First-principles data

Crystal  Space group  Case  Theory  Remark  Result  experiment
NiCaSi2O6  No. 15  -  PBE  doubtful  CBM effective mass 3.17 m_e  -
CeNO4  No. 63  -  MACE-MPA-0 (machine-learned potential)  -  bulk modulus B_0 48 GPa  -
ferroelectric SnPS3  -  -  r²SCAN+rVV10  -  unit cell dimension a 6.537 Å; unit cell dimension b 7.459 Å; c-axis lattice parameter 11.53 Å; mass per unit volume 3.497 g/cm³; ⟨d_NN⟩ 2.162 Å; angle between the a and c axes of the conventional cell 123.8 deg  a = 6.529, b = 7.485, c = 11.317 Å (on the paper's own axes), density 3.56 g/cm³
MoWO6  No. 99  +1% biaxial strain in the (001) plane  PBEsol  -  E(ε) − E(0) 3.565 meV per atom; average in-plane stress (tensile positive) 4.345 GPa  -
PtLa2Si6  No. 38  -  r²SCAN  -  DOS within ~0.2 eV of E_F 0.324 states/eV per atom  -
O3-type CoNaO2  -  -  PBE  -  mass per unit volume 4.903 g/cm³; ⟨d_NN⟩ 2.050 Å; unit cell dimension a 2.927 Å; c-axis lattice parameter 15.60 Å; average Co-site bond length (6 nearest neighbors) 1.952 Å  a = 2.886, c = 15.587 Å (O3-type layered, 300 K, hexagonal setting, synchrotron powder XRD)
ScSnSbSe4  -  nanosheet  PBE  -  average two-dimensional elastic modulus E_2D 83.33 N/m  -
GeSi4C  No. 156  +2% biaxial strain in the (0001) plane  r²SCAN  -  DOS within ~0.2 eV of E_F 0.081 states/eV per atom  -
Pd2Ag2Au  No. 41  -  PBE  -  calculated energy gap 0.0 eV  -
NiRu3  No. 71  -  PBE  doubtful: it includes the strain energy of another functional's geometry  formation enthalpy 0.3 eV per atom  -
ZnSiN2  No. 156  -  PBE  -  calculated energy gap 0.6 eV  -
GeSi3  C2  -4.5% biaxial strain in the (001) plane  PBE  -  volume 21 A^3/atom  -
BiPb  No. 187  -  PBE  doubtful  ΔE relative to P4/mmm 6.03 meV per atom  -
CdHgSSe  R3m  +0.8% uniaxial strain along [0001]  LDA  -  min. optical phonon freq. at Γ (imag. as negative) 28.45 cm⁻¹  -
PdCuSn2  Pnnm  -  WC  -  min. optical phonon freq. at Γ (imag. as negative) 45.07 cm⁻¹  -
Sn2Pb3Se2Te3  No. 107  -1.5% uniaxial strain along [110]  PBE  -  calculated energy gap 0.3 eV  -
MoWS4  -  nanosheet, +2% uniaxial strain along a shortest lattice vector, other dimensions held  GFN1-xTB (tight binding)  -  calculated energy gap 1.5 eV  -
TiSrO3  No. 99  +1.6% biaxial strain in the (001) plane, other dimensions held  PBEsol  -  ⟨d_NN⟩ 2.088 Å; shortest Sr–X distance (X in the first shell) 2.729 Å; maximum distance from Sr to its first-shell neighbors 2.824 Å  -
AlInPSb  No. 156  -  PBEsol  -  elastic stiffness c44 22.67 GPa; Poisson's ratio (Voigt–Reuss–Hill average) 0.289; Vickers hardness predicted by an empirical model 4.359 GPa; polycrystalline P-wave velocity 4.654 km s⁻¹; aggregate shear-wave velocity V_S 2.535 km s⁻¹; Θ_D (elastic) 279.9 K  -
GaCuBTe4  No. 82  -  PBE  -  unit cell dimension a 5.542 Å; c-axis lattice parameter 12.06 Å; mass per unit volume 5.868 g/cm³; ⟨d_NN⟩ 2.393 Å; shortest Te–X distance (X in the first shell) 2.300 Å; maximum distance from Te to its first-shell neighbors 2.659 Å  -
VTi2C3  No. 71  -  PET-OMAD-S (machine-learned potential)  -  formation enthalpy -0.8 eV per atom  -
NbK3O8  No. 121  +3.6% biaxial strain in the (100) plane  PBEsol  -  volume 16 A^3/atom  -
WSiC2  No. 156  -  PBE+SOC  -  calculated energy gap 0.0 eV  -
spinel Si3N4  -  -  PBEsol  without LO-TO splitting  top zone-centre optical mode 953 cm⁻¹  Si3N4 (P63/m): highest zone-centre phonon 1047 cm⁻¹ (Raman)
PbGaCo3Mn3  No. 99  on the lattice of Mn3Co3GaGe  LDA  -  DOS within ~0.2 eV of E_F 1.019 states/eV per atom; spin polarization P close to the Fermi level -7.13 %; largest single-site spin moment (m_max) 2.833 μB  -
Al3NPAs  P3m1  -  MACE-MPA-0 (machine-learned potential)  -  min. optical phonon freq. at Γ (imag. as negative) 79.25 cm⁻¹  -
Ga2In3ScAs6  No. 8  -  PBEsol  -  mass per unit volume 5.154 g/cm³; ⟨d_NN⟩ 2.526 Å; unit cell dimension a 15.53 Å; unit cell dimension b 4.187 Å; c-axis lattice parameter 10.13 Å; angle between the a and c axes of the conventional cell 106.8 deg  -
AlGaInP3  No. 44  -  PBE  -  volume 23 A^3/atom  -
Ga2VTaBe2  No. 187  -  PBEsol  doubtful  DOS within ~0.2 eV of E_F 0.611 states/eV per atom  -
ZrTiGe2  P-6m2  started as P-6m2  PET-OMAD-S (machine-learned potential)  -  formation enthalpy -0.7 eV per atom  -
TlAgTiMg  No. 216  on the lattice of MgHfAgTl  PBE  -  min. optical phonon freq. at Γ (imag. as negative) 72.45 cm⁻¹  -
Sc2GaN3  P-6m2  P3m1 order with 33% unlike pairs  PET-MAD-S 1.6 (machine-learned potential)  -  ΔE relative to the P3m1 ordered structure (17% unlike pairs) -19.15 meV per atom  -